| Compound | Space group | Case | Method | Remark | Result | observed |
|---|---|---|---|---|---|---|
| CrNi3 | R-3m | (0001) biaxial strain, ε_∥ = -3.6%, ε_⊥ = 0 | LDA (VWN) | - | net magnetic moment 0.0 μB/atom | - |
| lutetium trichloride | P63/m | with the lattice vectors of LaCl3 | GGA-PBEsol | - | mean distance to the nearest neighbour 2.857 Å; mean distance from the Lu site to its 9 nearest neighbours 2.871 Å | - |
| AlGa2N3 | P3m1 | (11-20) biaxial strain, ε_∥ = +2%, ε_⊥ = 0 | PET-OMAD-S (machine-learned potential) | - | energy relative to the unstrained cell 11.85 meV/atom; mean in-plane stress, positive in tension 8.233 GPa | - |
| AlN8Sc7 | Fmm2 | - | r²SCAN | - | density 3.635 g/cm³; mean distance to the nearest neighbour 2.069 Å; lattice constant a 7.321 Å; lattice constant b 8.932 Å; lattice constant c 12.68 Å; mean distance from the Sc site to its 4 nearest neighbours 2.155 Å | - |
| CdLi2SiTe4 | I-4 | - | PET-OMAD-S (machine-learned potential) | - | formation energy -0.5 eV/atom | - |
| FeGeSn | Ima2 | (100)-layered antiferromagnetic order | GGA-PBEsol | - | net magnetic moment 0.0 μB/atom | - |
| Ba2TiSnO6 | Fm-3m | -2.4% biaxial strain in the (001) plane | PET-OMat-S (machine-learned potential) | - | energy relative to the unstrained cell 15.02 meV/atom; mean in-plane stress, positive in tension -7.615 GPa | - |
| alpha-sodium aluminum dioxide | - | biaxial ε_∥ = +1.2%, (0001) plane | GGA-PBE | - | mean electron effective mass 0.37 m_e | - |
| AlInN4Y2 | P3m1 | P3m1 site ordering, fraction of unlike pairs = 10% | DFT-LDA | doubtful: it includes the strain energy of another functional's geometry | formation energy -1.2 eV/atom | - |
| rock-salt ZrN | Fm-3m | - | r²SCAN | - | volume 12 Å³/atom | volume 11.99 Å³/atom (diffraction) |
| Cd3HgTe4 | P3m1 | - | GGA-PBEsol | - | volume 34 Å³/atom | - |
| CaPtZnGa | R3m | on the lattice of SrPtZnGa | r²SCAN | - | density of states within about 0.2 eV of the Fermi level 0.431 states/eV per atom; mean Fermi velocity 6.370 10⁵ m/s | - |
| Si3Sn | P-4m2 | biaxial ε_∥ = +1.6%, (001) plane | GW (G0W0 from PBE) | - | theoretical smallest direct gap 0.859 eV | - |
| Ge | Pm-3m | at 10 GPa | GGA-PBE | - | theoretical band gap 0.0 eV | - |
| C5Si4Sn | R3m | - | GGA-PBEsol | - | lattice constant a 3.175 Å; lattice constant c 39.19 Å; density 4.239 g/cm³; mean distance to the nearest neighbour 1.903 Å; shortest distance from C to its first shell of neighbours 1.844 Å; longest distance from C to its first shell of neighbours 2.051 Å | - |
| Ge2Sc2Te5 | R3m | - | PET-OMAD-S (machine-learned potential) | doubtful: it includes the strain energy of another functional's geometry | formation energy -0.7 eV/atom | - |
| N3Nb2 | P-3m1 | - | PET-OMat-S (machine-learned potential) | - | bulk modulus 296 GPa | N3Nb2 (Pnma): bulk modulus 300 GPa (compression in a diamond anvil cell) |
| Mo3WS8 | Imm2 | - | optB88-vdW | - | lowest optical phonon at the zone centre (negative if imaginary) 27.20 cm⁻¹ | - |
| Al2Cd3O6 | R3m | - | MACE-MPA-0 (machine-learned potential) | - | shear modulus (Hill average) 19.64 GPa; Young's modulus (Hill average) 55.99 GPa; elastic constant C11 142.3 GPa; elastic constant C12 111.3 GPa; elastic constant C13 92.35 GPa; elastic constant C33 288.4 GPa | - |
| Pb2FeNbO6 | P4/mmm | +0.8% biaxial strain in the (001) plane | GGA-PBEsol | doubtful | energy relative to the unstrained cell 1.132 meV/atom; mean in-plane stress, positive in tension 2.248 GPa | - |
| Cd4SSe2Te | Pmm2 | uniaxial strain ∥ [100]: +3% | r²SCAN | doubtful | hole mass (harmonic mean over directions) 0.267 m_e | - |
| Sc2Se2Te | - | 2D sheet | GGA-PBEsol | - | ionization energy 5.6 eV | - |
| BeMgSe4 | P21/c | - | PET-OMAD-S (machine-learned potential) | - | formation energy -0.6 eV/atom | - |
| O5SbTa | P1 | P1 site ordering, fraction of unlike pairs = 67% | GGA-PBEsol | - | energy relative to the Pm order -14.58 meV/atom | - |